Y<sub>3</sub>BiTe<sub>3</sub> (yttrium bismuth telluride) (space group No. 11) by r2SCAN+rVV10 → volume 34 Å³ per atom
ZnSrB<sub>2</sub>O<sub>5</sub> (space group No. 15) by r2SCANh → net moment 0.0 μB per atom
Ti5N4 (space group I4/m) by r2SCAN → energy of formation -1.8 eV per atom
KLa<sub>2</sub>NbO<sub>6</sub> (potassium lanthanum niobium oxide) (space group No. 12), temperature: 300, mass of: K, mass: 137.3 by Boltzmann equation in r2SCAN, with K's mass set to 137.3 → mean lattice thermal conductivity at 300 K by the Boltzmann equation in r2SCAN, with one element's mass changed 3.32 W/(m K), lattice thermal conductivity in its best direction at 300 K by the Boltzmann equation in r2SCAN, with one element's mass changed 3.88 W/(m K), lattice thermal conductivity in its worst direction at 300 K by the Boltzmann equation in r2SCAN, with one element's mass changed 2.83 W/(m K), ratio of the best direction's lattice thermal conductivity to the worst's at 300 K by the Boltzmann equation in r2SCAN, with one element's mass changed 1.37, mean lattice thermal conductivity with one isotope of each element at 300 K by the Boltzmann equation in r2SCAN, with one element's mass changed 3.33 W/(m K), mean width of the phonons, as a share of their frequency, at 300 K by the Boltzmann equation in r2SCAN, with one element's mass changed 2.45 %
Fe<sub>2</sub>CoPt<sub>4</sub>Cu intermetallic (space group No. 99) by r2SCAN+DMFT at 600 K with a fixed double counting, paramagnetic, with an assumed rate for phonons → resistivity at 600 K by DMFT 67 μΩ cm, Seebeck coefficient at 600 K by DMFT -3.5 μV/K
Mg<sub>3</sub>ZnTe<sub>4</sub> (magnesium zinc telluride) (space group No. 121), temperature: 300 by r2SCAN+rVV10 → lattice thermal conductivity in its best direction at 300 K by the Boltzmann equation in r2SCAN 11.15 W/(m K), mean lattice thermal conductivity with one isotope of each element at 300 K by the Boltzmann equation in r2SCAN 11.43 W/(m K), share of the heat-carrying phonons' scattering that is by four-phonon collisions at 300 K by the Boltzmann equation in r2SCAN 18.3 %, free path beyond which half of the heat is carried at 300 K by the Boltzmann equation in r2SCAN 230.9 nm, lattice thermal conductivity along a at 300 K by the Boltzmann equation in r2SCAN 11.15 W/(m K), lattice thermal conductivity along b at 300 K by the Boltzmann equation in r2SCAN 11.15 W/(m K)
rock-salt NiO by Boltzmann equation in r2SCAN+U (remark: without scattering by spins) → ratio of the best direction's lattice thermal conductivity to the worst's at 300 K by the Boltzmann equation in r2SCAN+U 1.00, lattice thermal conductivity in r2SCAN+U at 300 K in the worst direction 41.9 W/(m K), mean lattice thermal conductivity at 300 K by the Boltzmann equation in r2SCAN+U 41.94 W/(m K) [observed: thermal conductivity = 45 W/(m K) (298 K)]
Al<sub>2</sub>SeS<sub>2</sub> (space group No. 109) by DD-RSH-CAM with spin-orbit coupling → computed excess of the least direct gap over the band gap by DD-RSH-CAM 0.10 eV
Y<sub>2</sub>ScN<sub>3</sub> (yttrium scandium nitride) (space group No. 164) by HSE06 → computed band gap 1.0 eV
PtSiSb (space group No. 61), temperature: 300 by HSE06 (remark: k-mesh untested) → lattice thermal conductivity in its best direction at 300 K by the Boltzmann equation in HSE06 23.32 W/(m K), mean lattice thermal conductivity with one isotope of each element at 300 K by the Boltzmann equation in HSE06 18.70 W/(m K), lattice thermal conductivity along a at 300 K by the Boltzmann equation in HSE06 23.32 W/(m K), lattice thermal conductivity along b at 300 K by the Boltzmann equation in HSE06 17.64 W/(m K), lattice thermal conductivity along c at 300 K by the Boltzmann equation in HSE06 14.32 W/(m K)
HfAu intermetallic (space group No. 123) by r2SCAN → largest atomic moment 0.25 μB, magnetisation 0.00 T, size of the spin polarisation at Fermi level 0.00 %, lead of parallel spins over the best other order -8 meV per magnetic atom
OsAl intermetallic (space group No. 221) by r2SCAN → net moment 0.0 μB per atom
In<sub>3</sub>GaO<sub>6</sub> (indium gallium oxide) (space group No. 148), no spin by r2SCAN → computed least direct gap 2.11 eV
gamma-Si<sub>3</sub>N<sub>4</sub> (space group No. 227) by r2SCAN → energy of formation -1.1 eV per atom [observed: formation enthalpy = -1.149 eV/atom (powder, oxide melt drop solution calorimetry)]
Cd<sub>2</sub>TeSe (space group No. 160) by HSE06 → computed least direct gap 1.03 eV
LaAuO<sub>2</sub> (lanthanum gold oxide) (space group No. 194) by HSE06, of the electrons alone, at long wavelengths → birefringence 0.027, refractive index 2.092
Cu8In (space group I4/mmm) by phonons alone in r2SCAN, at 300 K → mean free path of electrons at 300 K in r2SCAN, with any correction for spin-orbit coupling 24.0 nm, phonon-limited resistivity at 300 K in r2SCAN, with any correction for spin-orbit coupling 3.39 μΩ cm
Ca2GaGeN (space group P21/m) by HSE06 → computed band gap 0.4 eV
YRbP<sub>4</sub>O<sub>12</sub> (space group No. 15) by HSE06 → computed least direct gap 7.62 eV
VO (space group Pmmn), temperature: 300, mass of: O, mass: 51.0 by Boltzmann equation in r2SCAN+U, with O's mass set to 51 (remark: without scattering by spins) → lattice thermal conductivity along b at 300 K by the Boltzmann equation in r2SCAN+U, with one element's mass changed 62.94 W/(m K), lattice thermal conductivity along c at 300 K by the Boltzmann equation in r2SCAN+U, with one element's mass changed 61.30 W/(m K)
ZnBiSb (zinc bismuth antimonide) (space group No. 1) by r2SCAN+rVV10 → energy of formation 0.1 eV per atom
AgMgInSe<sub>3</sub> (silver magnesium indium selenide) (space group No. 8) by r2SCAN → density 4.88 g/cm³, energy above competing phases 19 meV/atom, cohesive energy 3.26 eV/atom
Li<sub>5</sub>BiS<sub>4</sub> (lithium bismuth sulfide) (space group No. 10) by HSE06 → energy of formation -1.2 eV per atom
ZnS (zinc sulfide) (space group No. 160), (11-20) facet by r2SCAN → ionization potential 6.4 eV [observed: ZnS (phase not stated): ionisation energy = 7.5 eV]